cubic Ca₆Ag₁₆N [Im3̄m], neutral vacant Ag site (12-fold site), supercell size: 46 atoms, reference: pure elements / PBEsol / defect formation energy 1.0 eV
monoclinic CaAg₆Al₆ [C2/m], substitutional Cd impurity at the Ag site (site 3 of 3), substituted fraction x = 1/12 / HSE06 / density of states within about 0.4 eV of the Fermi level 0.248 states/eV per atom
tetragonal Mg₂IrSi₂ [P4/mbm], (100) facet, slab thickness = 15.5 Å / r2SCAN / work function 4.1 eV
trigonal Ca₂H₃Br [P3̄m1], neutral interstitial Ca, 54 atoms/cell / MS2 / net spin moment of the cell 2 μB / largest spin moment on one atom 0.541 μB
triclinic ordered Tl₂S₀.₅Se₀.₅ [P1̄] / PBEsol / density of states within about 0.4 eV of the Fermi level 0.112 states/eV per atom / shear modulus (Hill average) 9.60 GPa / Young's modulus (Hill average) 24.97 GPa / Poisson's ratio (Hill average) 0.300 / longitudinal speed of sound in a polycrystal 1.984 km/s / transverse speed of sound in a polycrystal 1.059 km/s
monoclinic ordered Al₀.₂₅Ga₀.₇₅SbO₄ [C2] / PBEsol / energy of formation -1.8 eV/atom
MgHfO3 [R-3] / SevenNet-0 (machine-learned potential) / shear modulus (Hill average) 68.42 GPa / Young's modulus (Hill average) 177.5 GPa / elastic constant C11 263.3 GPa / elastic constant C12 121.1 GPa / elastic constant C13 87.06 GPa / elastic constant C33 211.6 GPa
orthorhombic ordered In₀.₅Ga₀.₅As [Pmm2], substitutional P impurity at the As site (next to 3 Ga and 1 In), substituted fraction x = 1/12 / PBEsol / substitution energy -0.1 eV
tetragonal HfAsP [P4/nmm], substitutional Zr impurity at the Hf site, substituted fraction x = 1/8 / optB88-vdW / density of states within about 0.4 eV of the Fermi level 0.311 states/eV per atom
TiAgAl2 [I-4m2] / r²SCAN+SOC / volume 16 Å³/atom
monoclinic ZrWMoN₂ [Cc], neutral B interstitial defect, supercell size: 30 atoms, reference: pure elements / HSE06 (remark: doubtful: it includes the strain energy of another functional's geometry) / defect formation energy 0.5 eV
tetragonal Ca₃ScAu₄ [P4/mmm] / WC / density of states within about 0.4 eV of the Fermi level 0.644 states/eV per atom
orthorhombic Ca₃SiO [Imma], substitutional Ti impurity at the Ca site (11-fold site), substituted fraction x = 1/18 / PBEsol (remark: doubtful: the moment doesn't fit the electron count, so bands are partly filled on this k-mesh) / calculated gap between filled and empty levels 0.000 eV
Ti3MoC4 [R-3m] / MACE-MPA-0 (machine-learned potential) / elastic constant C44 230.0 GPa / Poisson's ratio (Hill average) 0.224 / longitudinal speed of sound in a polycrystal 9.796 km/s / transverse speed of sound in a polycrystal 5.846 km/s / elastic Debye temperature 888.4 K
tetragonal Sc₂MoCr [P4mm], neutral vacant Cr site, 32 atoms/cell / r²SCAN+rVV10 / density of states within about 0.4 eV of the Fermi level 0.970 states/eV per atom
YSc3In2N6 [P2/m], C substituting for N (next to 4 In and 2 Sc), 1 in 12 / PBEsol (remark: doubtful: the moment doesn't fit the electron count, so bands are partly filled on this k-mesh) / net spin moment of the cell 0.754 μB / largest spin moment on one atom 0.182 μB
monoclinic SrHOBr [C2/m] / HSE06 / volume 21 Å³/atom
tetragonal Zr₄AlAs [P4/mcc], (101) facet, slab thickness = 6.3 Å / r²SCAN+SOC / density of states within about 0.2 eV of the Fermi level 0.958 states/eV per atom
tetragonal NaCdPS₄ [I4̄] / MACE-MPA-0 (machine-learned potential) / volume 27 Å³/atom
hexagonal close-packed nickel / r2SCAN / volume 11 Å³/atom; vs measured: Ni (Fm-3m): volume 10.94 Å³/atom (293 K, diffraction)
rhombohedral Mn₂Co₄AlGe [R3̄m], substitutional Mg impurity at the Mn site, substituted fraction x = 1/8 / SevenNet-0 (machine-learned potential) / substitution energy 0.4 eV
triclinic Cs₂Li₂TiO₄ [P1̄], substitutional As impurity at the O site (site 2 of 4), substituted fraction x = 1/16 / r2SCAN / substitution energy 5.1 eV
orthorhombic ordered Sc₂Zn₃Si₀.₅Ge₀.₅ [Fmm2] / vdW-DF-C09 / energy of formation -0.6 eV/atom
tetragonal BaPdInSn₂ [I4mm], (100) facet, slab thickness = 4.8 Å / r²SCAN+SOC (remark: doubtful) / density of states within about 0.2 eV of the Fermi level 0.467 states/eV per atom
beta-TaNO [P2₁/c] / N12 / calculated widest gap near the Fermi level 1.997 eV / calculated gap between filled and empty levels 1.997 eV; vs measured: band gap 2.4 eV (powder, metal-loaded photocatalyst)
triclinic AgBSe₂ [P1], substitutional Sb impurity at the Se site (site 2 of 4), substituted fraction x = 1/16 / BEEF-vdW / net spin moment of the cell 1 μB
orthorhombic WVO₄ [Pmn2₁] / SevenNet-0 (machine-learned potential) (remark: doubtful: it relaxed to a cell whose proportions differ from the given one's by over 8%) / bulk modulus 148 GPa
monoclinic Hg₄SiSe₆ [Cc], substitutional Al impurity at the Si site, substituted fraction x = 1/4 / PBEsol / calculated gap between filled and empty levels 0.000 eV
HfCuGe2 [P4/nmm], (100) surface, 7.5 Å film / HSE06 / density of states within about 0.2 eV of the Fermi level 0.466 states/eV per atom
orthorhombic Mg₈PdAu₂ [Immm], (001) facet, slab thickness = 18.7 Å / HSE06 / density of states within about 0.2 eV of the Fermi level 0.345 states/eV per atom
SrIr2SnSb [P4/nmm], (100) surface, 4.4 Å film / HSE06 / work function 3.7 eV
rhombohedral HfZrVS₆ [R3], nanosheet, 2 layers thick / rVV10 / work function 6.1 eV